First-principles data

Compound  Symmetry  Case  observed  Functional  V/N [A^3/atom]
SSe₂TeZn₄  I4̄2m  -  -  PET-MAD-S 1.6+D3(BJ) (machine-learned potential)  23
InAl3N3As  R3m  -0.75% biaxial strain in the (0001) plane  -  r²SCAN  14
Ag₃NaS₄Ti  P4̄3m  -  -  rev-vdW-DF2  24
AgCl₄Cu₃  I4̄2m  -  -  r²SCAN  21
CdGa₂S₄  P4̄2m  -  CdGa2S4 (I-4): volume 22.37 Å³/atom (diffraction)  N12  22
LuInO3  P21/m  -  -  r2SCAN+D3(BJ)  15
Cu₂HgS₂Te  P3m1  -  -  HSE  22
FH₂K₂Na  Cm  (001) in-plane biaxial strain of -1.2%  -  PET-MAD-S 1.6 (machine-learned potential)  18